Calculated properties

magnesium thallium hafnium telluride (MgTl₂HfTe₄) in P4₂/mcm; TM; density of states within about 0.4 eV of the Fermi energy: 0.264 states/eV per atom; relative energy vs. I-42m ordering: 74.49 meV atom⁻¹
C₁₀H₁₂Cl₂AgN₄O₂ in P-1; LDA (remark: doubtful: the average over energy may be far from the value at the Fermi level itself, and can even change the other way); density of states within about 0.4 eV of the Fermi energy: 0.088 states/eV per atom
uranium vanadium carbide (UVC₂) in Pnma, [001] axis strained uniaxially by +1.5%; r2SCAN; density of states within about 0.4 eV of the Fermi energy: 0.924 states/eV per atom; energy relative to the unstrained structure: 2.843 meV atom⁻¹; uniaxial stress (tension positive): 5.322 GPa
copper silicide (Cu₁₂Si₅) in R32; LAK; density of states within about 0.4 eV of the Fermi energy: 0.267 states/eV per atom
Sc6PSb5 in C2/m; BEEF-vdW; density of states within about 0.4 eV of the Fermi energy: 0.219 states/eV per atom
Zr₂Pt₂Se₇Te in P3m1; MS0; density of states within about 0.4 eV of the Fermi energy: 0.223 states/eV per atom
tin diselenide in Pa-3; rVV10 (remark: doubtful); density of states within about 0.4 eV of the Fermi energy: 0.502 states/eV per atom
Mn₂PtAl₃ intermetallic in Pmmm, ↑↓↑↓ spin order; r2SCAN (remark: doubtful: it relaxed to a cell whose proportions differ from the given one's by over 8%); density of states within about 0.4 eV of the Fermi energy: 0.423 states/eV per atom; largest atomic spin magnetic moment: 3.220 μ_B
Pd5P in C2/m, on the lattice of Pd5As; mBEEF; density of states within about 0.4 eV of the Fermi energy: 0.615 states/eV per atom
HfZrCu₂Ga₂ intermetallic in P-6m2, P-6m2 site ordering, fraction of unlike pairs = 25%; rev-vdW-DF2; density of states within about 0.4 eV of the Fermi energy: 0.526 states/eV per atom
Ta₂IrAl₃ intermetallic in P6₃/mmc, pressurized to 8 GPa; HSE06; density of states within about 0.4 eV of the Fermi energy: 0.377 states/eV per atom
Pd2As in Cmc21, -3.6% biaxial strain in the (001) plane, other dimensions held; r2SCAN+rVV10; density of states within about 0.4 eV of the Fermi energy: 0.320 states/eV per atom
MgMnIr2 in R-3m; HSE06; density of states within about 0.4 eV of the Fermi energy: 0.322 states/eV per atom; largest atomic spin magnetic moment: 4.069 μ_B
Pt₃Ir₂Al intermetallic in Cmmm; LDA; density of states within about 0.4 eV of the Fermi energy: 1.009 states/eV per atom
Al₅GaAs₅Se in P1, using the ScAl₅As₅Se cell parameters; r2SCAN; density of states within about 0.4 eV of the Fermi energy: 0.298 states/eV per atom
In₃Sb₂Te in P6₃/mmc; PBEsol; density of states within about 0.4 eV of the Fermi energy: 0.455 states/eV per atom
Y₄CoRh₅Sn₄ intermetallic in Pm, using the Sc₄CoRh₅Sn₄ cell parameters; HSE06 (remark: doubtful: the average over energy may be far from the value at the Fermi level itself, and can even change the other way); density of states within about 0.4 eV of the Fermi energy: 0.413 states/eV per atom
Hf₇TiC₂N₂ in Pmm2; r2SCAN; density of states within about 0.4 eV of the Fermi energy: 0.446 states/eV per atom
hafnium palladium bismuth antimonide (Hf₄Pd₄BiSb₃) in Fmm2, using the Hf₄Ni₄BiSb₃ cell parameters; HSE06+D3(BJ); density of states within about 0.4 eV of the Fermi energy: 0.501 states/eV per atom
Pu4YCo3 in I4/mcm; BEEF-vdW (remark: doubtful); density of states within about 0.4 eV of the Fermi energy: 2.668 states/eV per atom; spin polarization near E_F: 77.89 %; largest atomic spin magnetic moment: 5.453 μ_B
Co3Pt5 in Cmmm, spins ferromagnetic; LDA; density of states within about 0.4 eV of the Fermi energy: 1.319 states/eV per atom; spin polarization near E_F: -44.12 %; largest atomic spin magnetic moment: 1.889 μ_B
ZrCrSi₄C₆ in Pmm2, [001] axis strained uniaxially by -1%; r2SCAN-L; density of states within about 0.4 eV of the Fermi energy: 0.184 states/eV per atom; spin polarization near E_F: 36.93 %; largest atomic spin magnetic moment: 1.914 μ_B
Mo4CrSi3 in I4/mcm, -0.5% biaxial strain in the (100) plane; GAM; density of states within about 0.4 eV of the Fermi energy: 0.720 states/eV per atom
Co4RhNiAl6 in Imm2, +0.5% uniaxial strain along [001]; HSE12s; density of states within about 0.4 eV of the Fermi energy: 0.285 states/eV per atom; spin polarization near E_F: -20.80 %; largest atomic spin magnetic moment: 1.632 μ_B
Ge₅Si₈C in R3m, (0001) plane strained biaxially by -2%; GFN1-xTB (tight binding); density of states within about 0.4 eV of the Fermi energy: 0.106 states/eV per atom; energy relative to the unstrained structure: 10.52 meV atom⁻¹; mean in-plane stress σ_∥ (positive = tensile): -3.974 GPa
Sr2FeWO6 in Fm-3m, spins ferromagnetic; PBEsol (remark: doubtful); density of states within about 0.4 eV of the Fermi energy: 0.415 states/eV per atom; spin polarization near E_F: -20.40 %; largest atomic spin magnetic moment: 1.634 μ_B; vs measured: Sr2FeWO6 (P21/c): ordered moment = 3.86 μB (for Fe, 10 K, neutron powder diffraction)
Mn₃S₂Te in P6₃mc; PBEsol; density of states within about 0.4 eV of the Fermi energy: 0.659 states/eV per atom; spin polarization near E_F: -62.13 %; largest atomic spin magnetic moment: 4.085 μ_B
Co3Si in Pm-3m, no spin; optB86b-vdW; density of states within about 0.4 eV of the Fermi energy: 1.588 states/eV per atom; energy difference ΔE relative to the calculation started from ferromagnetic (FM) order: 3.23 meV per Co atom
WNbSeTe₃ in P3m1, under +0.75% shear between [1-100] and [11-20]; rev-vdW-DF2; density of states within about 0.4 eV of the Fermi energy: 0.513 states/eV per atom; energy relative to the unstrained structure: 0.084 meV atom⁻¹; σ_shear: 0.183 GPa
Sr4Pd8Bi3Sb in Fmm2, +3% biaxial strain in the (010) plane, other dimensions held; r2SCAN; density of states within about 0.4 eV of the Fermi energy: 0.410 states/eV per atom; energy relative to the unstrained structure: 14.95 meV atom⁻¹; mean in-plane stress σ_∥ (positive = tensile): 3.078 GPa
Cd3Y3RhCuZn in P-62c, on the lattice of Mg3Y3RhCuZn; r2SCAN; density of states within about 0.4 eV of the Fermi energy: 0.617 states/eV per atom
Cu₃AsS₄ in Pc; r2SCAN; density of states within about 0.4 eV of the Fermi energy: 0.607 states/eV per atom; relative energy vs. Pmn21 ordering: 74.93 meV atom⁻¹